Computed values

AlIn3SbAs3 [Pm] by DFT-HSE06 -> volume 28.5 Å³/atom
CoAlGe [P4/nmm], +2% biaxial strain in (110), no Poisson relaxation by DFT-r2SCAN -> density of states within about 0.2 eV of the Fermi energy 0.340 states/eV per atom, electron spin polarization in an energy window around E_F 14.48 %, maximum local spin moment 0.705 μ_B, strain energy E_s 11.46 meV/atom, avg. in-plane stress (+ = tension) 6.169 GPa
RePt8 [I4/mmm] by GFN1-xTB (tight binding) (remark: without LO-TO splitting) -> highest-frequency Γ mode without LO–TO splitting 131 cm⁻¹
CsHgInBr6 [P312] by DFT (LDA) (remark: doubtful) -> directional harmonic mean hole mass ⟨1/m_h*⟩⁻¹ 2.716 m_e
RbC [P-62m], in the unit cell of CsC by DD-PBE0 -> calculated E_g^dir 6.514 eV
LaSn2Ge2 [P-3m1] by optB88-vdW -> density of states within about 0.2 eV of the Fermi energy 0.609 states/eV per atom
SrCd2F6 [P-31m] by evGW0@r²SCAN -> calculated band-gap energy 7.90 eV
LaFeMoC2 [I-4m2] by DFT-PBEsol -> volume 13.4 Å³/atom
delafossite LaCuO2, +2.4% equibiaxial strain in (0001) by DFT-r2SCAN -> strain energy E_s 10.75 meV/atom, avg. in-plane stress (+ = tension) 3.863 GPa
TaZnAl2 [I4/mmm] by DFT-PBEsol -> resistivity ρ at 300 K 17.1 uOhm cm
BeZnSeTe [R3m] by DFT-PBEsol -> volume 22.1 Å³/atom
chalcopyrite AgInTe2, -2.4% biaxial strain in (100), no Poisson relaxation by MACE-MPA-0 (machine-learned potential) (remark: without LO-TO splitting) -> highest-frequency Γ mode without LO–TO splitting 166 cm⁻¹ [experiment: unstrained AgInTe2 (I-42d): highest zone-centre phonon 168 cm⁻¹ (far-infrared reflectivity)]
BaSi4O9 [C2] by GW (G₀W₀@PBEsol) -> calculated band-gap energy 6.71 eV
LiLaAg2 [R-3m] by RPA@r²SCAN -> E_f -0.18 eV per atom
Cs2AuP [Cmcm] by DFT-r2SCAN -> directional harmonic mean hole mass ⟨1/m_h*⟩⁻¹ 0.832 m_e, highest Gamma-point phonon wavenumber of the calculated cell 291.5 cm⁻¹
Cu2Ge3O8 [C2/m] by LDA+U+SOC (remark: not the ground state) -> total magnetic moment per atom 0.15 μB/atom
ScRhAu2 [P4/mmm] by MS2 (remark: doubtful) -> average v_F 4.706 10⁵ m/s
LaSi2NbO8 [I-4m2] by PET-OMat-S (machine-learned potential) -> G_VRH 60.49 GPa, polycrystalline Young's modulus (Hill) 162.1 GPa, elastic constant C11 295.1 GPa, elastic constant C12 49.19 GPa, elastic constant C13 117.8 GPa, elastic constant C33 405.9 GPa
Si3C [P-4m2] by DFT-HSE06 -> density of states within about 0.2 eV of the Fermi energy 0.065 states/eV per atom
CsNaCdTe2 [I-4m2] by PBEsol+D3 -> volume 34.3 Å³/atom
LaAgAl6 [P4/mmm] by r²SCAN-L -> density of states within about 0.2 eV of the Fermi energy 0.259 states/eV per atom
ordered InAs0.8Sb0.2 [I-4], sheared by +2.4% between the [001] and [110] axes by revM06 (remark: doubtful: the step to a band edge, which was taken from another method's bands, may not hold here) -> calculated E_g^dir 1.483 eV
Sn2Te5 [C2/m] by WC (remark: doubtful) -> electron effective mass m* 0.15 m_e
LiRuBr4 [I-4] by r²SCAN0 -> volume 32.2 Å³/atom